La3AgAu [Cmcm] | MACE-MPA-0 (machine-learned potential) | volume 29.3 Å3/atom
pyrochlore Sc2Si2O7 [Fd-3m] | SevenNet-0 (machine-learned potential) | volume 9.4 Å3/atom; vs measured: Sc2Si2O7 (C2/m): volume = 11.47 Å³/atom (diffraction)
NaMoO3F [P21/m] | PBEsol | volume 13.6 Å3/atom
Pd2NiAu [P4/mmm] | PBEsol | volume 14.2 Å3/atom
Ca2Li8As3P [Pm] | r2SCAN | volume 17.5 Å3/atom
K3NbO2S2 [Fmm2] | MACE-MPA-0+D3(BJ) (machine-learned potential) (remark: doubtful: it relaxed to a cell whose proportions differ from the given one's by over 8%) | volume 24.6 Å3/atom
RbMgAs [P4/nmm] | r2SCAN | volume 28.7 Å3/atom
rubidium calcium hydride [Pm-3m] | r2SCAN-L | volume 18.0 Å3/atom; vs measured: volume = 18.80 Å³/atom (diffraction)
EuMgBi2 [Fmmm] | MACE-MPA-0 (machine-learned potential) | volume 31.2 Å3/atom
La3Pt2Cu4 [C2/m] | MACE-MPA-0 (machine-learned potential) | volume 21.5 Å3/atom
lutetium pyrogermanate [C2/m] | AM05 | volume 13.7 Å3/atom; vs measured: Lu2Ge2O7 (P41212): volume = 12.57 Å³/atom (diffraction)
Hg2NCl [P63/mmc] | SOGGA | volume 26.2 Å3/atom
CrCo4Rh4 [Cm] | r2SCAN | volume 12.7 Å3/atom
Ca8BiAs3O2 [Amm2] | r2SCAN | volume 23.8 Å3/atom
rock-salt magnesium selenide | LAK | volume 20.8 Å3/atom
Sr2Cu2O3 [C2/m] | HSE06 | volume 18.5 Å3/atom
α′-Ag3In [Pm-3m] | r2SCAN | volume 18.4 Å3/atom; vs measured: volume = 17.79 Å³/atom (diffraction)
Ca2Ge3O8 [C2/m] | SevenNet-l3i5 (machine-learned potential) | volume 12.1 Å3/atom
La2Cu2GeSn [P-6m2] | PBEsol | volume 22.7 Å3/atom
Hg2Zn3Se3Te2 [Cm] | PET-OMAD-S (machine-learned potential) | volume 26.9 Å3/atom
ordered Sn0.5Si0.5Pb2 [Cm] | SevenNet-l3i5 (machine-learned potential) (remark: doubtful: it relaxed to a cell whose proportions differ from the given one's by over 8%) | volume 38.4 Å3/atom
Sn [Pa-3] | r2SCAN | volume 28.5 Å3/atom; vs measured: Sn (I41/amd): volume = 27.05 Å³/atom (diffraction)
Ta3TiV6W2 [R3m] | HSE06 | volume 15.3 Å3/atom
copper indium diselenide [C2] | rVV10 | volume 24.2 Å3/atom; vs measured: CuInSe2 (I-42d): volume = 24.29 Å³/atom (diffraction)
ZrMo2O8 [C2/m] | PBEsol | volume 16.4 Å3/atom; vs measured: ZrMo2O8 (C2/c): volume = 13.00 Å³/atom (diffraction)
ReIr4 [I4/m] | PBEsol | volume 14.1 Å3/atom
ZrTiGe2Te2 [P4mm] | LDA | volume 19.7 Å3/atom
LaRuIrP2 [I-4m2] | r2SCAN+SOC | volume 18.0 Å3/atom
Nb2Pd4InGa [Pmmm] | PBEsol | volume 15.7 Å3/atom
WSe3O12 [C2] | MACE-MPA-0 (machine-learned potential) | volume 10.7 Å3/atom
TaZn [P4/nmm] | r2SCAN+D3(BJ)+SOC | volume 16.2 Å3/atom
RbLiCdTe2 [I-4m2] | PET-OMat-S (machine-learned potential) | volume 33.6 Å3/atom